First-principles data

[vdW-DF-cx] ytterbium hexaboride in Pm-3m: unit cell dimension a = 4.111 Å [experimental value: a = 4.147 Å (cubic, CsCl type)]
[LDA] indium arsenide: E_f = -0.20 eV atom⁻¹ [experimental value: formation enthalpy -58.6 kJ/mol (298 K)]
[BEEF-vdW] rock-salt lead selenide in Fm-3m (remark: too near zero to be told from an imaginary frequency): TO phonon frequency at Γ = 15.1 cm-1 [experimental value: zone-centre TO phonon 5.4 meV (far-infrared reflection)]
[r2SCAN+D3] Ca2AlNbO6 in P21/c (remark: of the electrons alone, at long wavelengths): refr. index = 2.06, birefringence Δn = 0.0163
[r2SCAN0] yttrium nickel borocarbide in I4/mmm: unit cell dimension a = 3.537 Å, c-axis lattice parameter = 10.111 Å [experimental value: a = 3.527, c = 10.553 Å (100 K)]
[B3LYP] bismuth-I: volume per atom = 42.0 Å^3/atom [experimental value: volume 35.39 Å³/atom (diffraction)]
[BEEF-vdW] scheelite calcium tungstate (remark: without LO-TO splitting): top zone-centre optical mode = 890 cm-1 [experimental value: highest zone-centre phonon 910 cm⁻¹ (spontaneous Raman)]
[mBJ] 1T-PtS2 in P-3m1, on the r2SCAN+rVV10 structure: calculated energy band gap = 1.07 eV [experimental value: band gap 0.95 eV]
[BEEF-vdW] cerium monosilicide in Pnma: spin moment of cerium = 0.97 μ_B
[r2SCAN+D4] calcite-type nickel carbonate: E_f = -1.44 eV atom⁻¹ [experimental value: formation enthalpy -664 kJ/mol (298 K)]
[BEEF-vdW, with its ensemble's spread] Pd2ZrGa in Fm-3m: E_f = -0.69 eV atom⁻¹
[HSE06] NaTl-type LiIn: shear modulus (isotropic average) = 20.3 GPa, polycrystalline Young's modulus E = 52.1 GPa, aggregate Poisson's ratio = 0.281, elastic stiffness c11 = 49.9 GPa, elastic stiffness c12 = 34.6 GPa, elastic stiffness c13 = 34.6 GPa [experimental value: C11 55.89 GPa (single crystal, 293 K, ultrasonic), C12 41.69 GPa (single crystal, 293 K, ultrasonic)]